Simulation summary

At the DFT-PBEsol level, SrCaCl4 [P4/mmm] shows a volume of 25.9 Å³/atom.

At the PET-OMAD-S (machine-learned potential) level, InGa4As4Sb [Cm] shows a volume of 24.9 Å³/atom.

According to PET-OMat-S (machine-learned potential), ScNb2Mg [P4/mmm] has a lowest optical phonon at the zone centre (negative if imaginary) of 152.3 cm⁻¹.

According to PBEsol+DMFT, rock-salt vanadium monocarbide (+3.38% shear strain between [110] and [001]) has a largest lasting moment of a d shell in the paramagnet of 0.130 μB, a largest instantaneous moment of a d shell of 1.720 μB and a mass enhancement of the quasiparticles of 1.175.

According to GW (G0W0@r²SCAN), ScGaWO6 [P-31c] has a calculated band gap of 3.84 eV.

At the DFT-PBEsol level, In4BSb5 [Imm2] shows an energy of formation of 0.12 eV/atom.

According to hybrid DFT (HSE06), Rb3CdH5 [I4/mcm] (+1.6% biaxial strain in the (001) plane) has a calculated smallest direct gap of 4.240 eV.

At the HSEsol+SOC level, Ti2Nb [Cmcm] shows a calculated band gap of 0.00 eV. When Ti2Nb (phase not stated) is measured, the band gap is 0 eV (a metal, no gap).

At the DFT (r2SCAN) level, BaSrPdAg [Amm2] shows a volume of 31.3 Å³/atom.

At the optPBE-vdW level, La3LuCu4O4 [I4mm] shows a density of states within about 0.4 eV of the Fermi level of 0.209 states/eV per atom.

According to SevenNet-l3i5 (machine-learned potential), In2S3 [Imm2] (-1% uniaxial strain along [100]) has a volume of 27.8 Å³/atom. Experimentally, unstrained In2S3 (R-3c) has a volume of 21.83 Å³/atom (diffraction).

At the DFT (LDA) level, Zr2Se [P63/mmc] (+1.5% biaxial strain in the (11-20) plane) shows a volume of 21.1 Å³/atom. In experiments on unstrained Zr2Se (Pnnm), the volume is 19.91 Å³/atom (diffraction).

At the hybrid DFT (HSE06) level, Mn2CoGe [F-43m] shows a volume of 13.4 Å³/atom.

According to rev-vdW-DF2, SnTiGe2Te2 [P4mm] (-1.2% uniaxial strain along [001]) has a density of states within about 0.2 eV of the Fermi level of 0.469 states/eV per atom, an energy relative to the unstrained cell of 0.828 meV/atom and a uniaxial stress, positive in tension of -1.000 GPa.

According to PBEsol+SOC, CaNiCu2 [R3m] has a calculated band gap of 0.00 eV.

According to HISS, RbBrF2 [P63/mmc] (remark: without LO-TO splitting) has a top optical phonon of 521 cm-1.

According to DFT (r2SCAN), IrSbP [P21/c] has an energy of formation of -0.64 eV/atom.

At the DFT-PBEsol level, SrCuAs [P-6m2] shows a volume of 21.8 Å³/atom.

According to DFT-PBEsol, Ga2AsSb [P3m1] (at 2 GPa) has a lowest optical phonon at the zone centre (negative if imaginary) of 33.91 cm⁻¹.

According to OFR2, Ba2CrVSO5 [I4mm] (remark: not the ground state) has an energy of formation of -2.34 eV/atom.

At the DFT (LDA) level, Ti2RhPtGa2 [P-6m2] (+1.6% biaxial strain in the (0001) plane) shows a density of states within about 0.2 eV of the Fermi level of 0.543 states/eV per atom.

According to hybrid DFT (HSE06), Hf2NbBi [P4/mmm] (on the lattice of Hf2NbSb) has a calculated band gap of 0.00 eV.

At the WC level, NaInSTe [Cc] shows an energy of formation of -0.73 eV/atom.

According to DFT (r2SCAN), SrNiAgGa [R3m] (remark: without LO-TO splitting) has a top optical phonon of 203 cm-1.

According to hybrid DFT (HSE06), SnGeO2 [P4/nmm] (+2% uniaxial strain along [100], other dimensions held) has a calculated smallest direct gap of 2.633 eV.

According to HSE06+D3(BJ), Y4Ge2Br3Cl [Cm] has a volume of 27.2 Å³/atom.

According to DFT-PBEsol, NbPd4 [I4/m] has a density of states within about 0.2 eV of the Fermi level of 0.782 states/eV per atom.

According to HSE12+SOC, SrYAgSe3 [Cmcm] has a calculated smallest direct gap of 2.635 eV.

At the DFT-PBEsol level, ZrNi2Si2 [I4/mmm] (on the lattice of TaNi2Si2) (remark: without LO-TO splitting) shows a top optical phonon of 534 cm-1.

According to DFT-PBEsol, ScHfIr2 [Cmmm] has a density of states within about 0.2 eV of the Fermi level of 0.459 states/eV per atom, a mean Fermi velocity of 5.768 10⁵ m/s, a shear modulus (Hill average) of 74.09 GPa, a Young's modulus (Hill average) of 198.1 GPa, a Drude plasma energy (mean over directions) of 5.553 eV and a resistivity times mean free path, ρλ (mean over directions) of 11.34 10⁻¹⁶ Ω m².

According to DFT-PBEsol, Pd [R-3m] has a bulk modulus of 204 GPa. Experiment gives Pd (phase not stated) a bulk modulus of 192.3 GPa (280 K, cubic, from single-crystal elastic constants).

According to DFT (r2SCAN), Ti4N [Pm-3m] has a density of states within about 0.2 eV of the Fermi level of 0.923 states/eV per atom, a Drude plasma energy (mean over directions) of 3.518 eV and a resistivity times mean free path, ρλ (mean over directions) of 11.27 10⁻¹⁶ Ω m².